Simulation summary

r2SCAN gives orthorhombic Sc5AgIn6 in Immm a cell volume per atom of 22 Å^3/atom.
r2SCAN+rVV10 gives NaAg2YCl6 in R3 a cell volume per atom of 25 Å^3/atom.
r2SCAN gives hexagonal Hf2CuAl3 in P6_3/mmc a cell volume per atom of 16 Å^3/atom.
r2SCAN predicts that tetragonal Zr2Ti5NbCo2 in P4/mbm has a cell volume per atom of 17 Å^3/atom.
r2SCAN gives tetragonal YZnAsO in P4/nmm a cell volume per atom of 17 Å^3/atom.
r2SCAN predicts that orthorhombic CrAu14Sb in Amm2 has a cell volume per atom of 18 Å^3/atom.
r2SCAN predicts that tetragonal CsRbCaH4 in I4mm has a cell volume per atom of 22 Å^3/atom.
r2SCAN predicts that monoclinic Li3Mn2US6 in C2/m has a cell volume per atom of 18 Å^3/atom.
r2SCAN predicts that orthorhombic SnSbO4 in Cmmm has a cell volume per atom of 13 Å^3/atom.
r2SCAN+rVV10 predicts that orthorhombic Cs2AuCl in Cmcm has a cell volume per atom of 40 Å^3/atom.
r2SCAN predicts that orthorhombic Dy(SO4)F in Pnma has a cell volume per atom of 13 Å^3/atom.
r2SCAN predicts that tetragonal CaIr2ZnSi in P4/nmm has a cell volume per atom of 17 Å^3/atom.
r2SCAN predicts that hexagonal La2Co12As7 in P-6 has a cell volume per atom of 14 Å^3/atom.
r2SCAN predicts that tetragonal Ti2VCo in P4/mmm has a cell volume per atom of 15 Å^3/atom.
r2SCAN gives hexagonal CaYNi8C2 in P6/mmm a cell volume per atom of 12 Å^3/atom.
r2SCAN predicts that monoclinic V3Ni5Sb5 in C2 has a cell volume per atom of 18 Å^3/atom.
r2SCAN gives tetragonal Sr2Cu3AgGa4 in P-4m2 a cell volume per atom of 19 Å^3/atom.
r2SCAN gives monoclinic SrMg3Ag in P2_1/m a cell volume per atom of 26 Å^3/atom.
r2SCAN+rVV10 predicts that monoclinic Tl4SClF in P2_1/m has a cell volume per atom of 28 Å^3/atom.
r2SCAN predicts that tetragonal SrNi4Ge6 in I-42m has a cell volume per atom of 16 Å^3/atom.
r2SCAN gives tetragonal CuSn2 in I4/mcm a cell volume per atom of 21 Å^3/atom.
r2SCAN predicts that tetragonal Mg5PdPt4 in P4/mmm has a cell volume per atom of 15 Å^3/atom.
r2SCAN predicts that MgNiIn4 in I4/mcm has a cell volume per atom of 21 Å^3/atom.
r2SCAN gives orthorhombic Fe6CoRh in Cmmm a cell volume per atom of 12 Å^3/atom.
r2SCAN+rVV10 predicts that orthorhombic Na6HgTe4 in Imm2 has a cell volume per atom of 30 Å^3/atom.
r2SCAN predicts that tetragonal YRuPO in P4/nmm has a cell volume per atom of 16 Å^3/atom.
r2SCAN gives MgGaSi in Pnma a cell volume per atom of 18 Å^3/atom.
r2SCAN gives orthorhombic CaCu4Ga in Cmmm a cell volume per atom of 15 Å^3/atom.
r2SCAN gives tetragonal MgRh4Al3 in P4/mmm a cell volume per atom of 13 Å^3/atom.
r2SCAN+U predicts that CaCuO2 in P4/mmm has a cell volume per atom of 12 Å^3/atom.
r2SCAN predicts that hexagonal AuIrS2 in P6_3/mmc has a cell volume per atom of 19 Å^3/atom.
As measured, C6H8AgIN2 (P-1) has a volume of 12.27 Å³/atom (293 K, diffraction). r2SCAN+rVV10 predicts that triclinic C6H8AgIN2 in P-1 has a cell volume per atom of 11 Å^3/atom.